Computed values

SnPtS4, sheet, +3% uniaxial strain along a shortest lattice vector | r²SCAN | lattice constant a: 3.715 Å | lattice constant b: 6.191 Å | mean distance to the nearest neighbour: 2.430 Å | height between the outermost atoms: 2.775 Å | shortest distance from Pt to its first shell of neighbours: 2.396 Å | longest distance from Pt to its first shell of neighbours: 2.421 Å
SiGe5N8 [Pm], -1% uniaxial strain along [010] | GGA-PBEsol | volume: 12.0 Å³/atom
monoclinic Ge3Si3N8 [C2, monoclinic], uniaxial strain ε = +0.8% along [001] | GGA-PBEsol | lattice constant a: 9.390 Å | lattice constant b: 6.622 Å | lattice constant c: 6.629 Å | density: 4.701 g/cm³ | mean distance to the nearest neighbour: 1.765 Å | shortest distance from Ge to its first shell of neighbours: 1.835 Å
monoclinic GaAl2N3 [Cm, monoclinic] | GGA-PBE | volume: 11.0 Å³/atom
CoPSe3 [R-3] | rev-vdW-DF2 | volume: 19.8 Å³/atom
cubic caesium lead fluoride, (001) plane strained biaxially by +0.75% | PBE+D3 | computed band gap: 2.88 eV
rhombohedral BiFeO3 [R3c] | r²SCAN | largest spin moment on one atom: 3.973 μB; vs experiment: ordered moment 3.7 μB (perovskite, for Fe, neutron diffraction)
wurtzite zinc telluride | GGA-PBEsol | volume: 27.9 Å³/atom; vs experiment: volume 27.59 Å³/atom (diffraction)